Ba₃NiSb₂O₉ (P3̄m1, No. 164), neutral interstitial Cu atom (Cuᵢ), 30-site supercell | r²SCANh (remark: doubtful: the moment doesn't fit the electron count, so bands are partly filled on this k-mesh) | computed max. energy gap near EF 0.439 eV | computed energy gap between occupied and unoccupied states 0.000 eV | net spin magnetic moment per cell 3.221 μ_B | maximum local spin moment 1.742 μ_B
Ti6IrPd (Pm-3), neutral Pd vacancy, 32-atom cell | DFT-r2SCAN | N(E) within ~0.4 eV of EF 1.344 states/eV per atom
α-GeTe (R3m), Ag substituting for Ge, 1 in 16 | DFT-HSE06 | computed max. energy gap near EF 0.759 eV | computed energy gap between occupied and unoccupied states 0.000 eV [experiment: undoped GeTe (distorted rock salt, R3m): band gap = 0.6 eV]
Sr₄ZnIn₃ (P4/mmm, No. 123) | DFT-PBEsol | wavenumber of the lowest-lying optical phonon at the Brillouin zone centre (negative if imaginary) 45.39 cm^-1
MnCuGa (P6̄2m, No. 189) | PET-OMat-S (machine-learned potential) | ΔEf -0.06 eV/atom
AgHg₂TlS₄ (I4̄2m, No. 121), substitutional Sb impurity at the Hg site (Sb_{Hg}), 1 out of 8 | DFT-r2SCAN | unit-cell edge length a 5.956 Å | lattice parameter c 11.90 Å | average distance from the dopant site to its 4 nearest neighbors 2.659 Å | ΔV/V (per-atom volumes) 1.964 %
InSbTe2 (R3m), Se substituting for Te (site 1 of 2), 1 in 14 | MS1 | energy of substitution -0.12 eV
Ag9Cu (P4/mmm), (110) surface, 8.1 Å film | DFT (LDA) | N(E) within ~0.2 eV of EF 0.296 states/eV per atom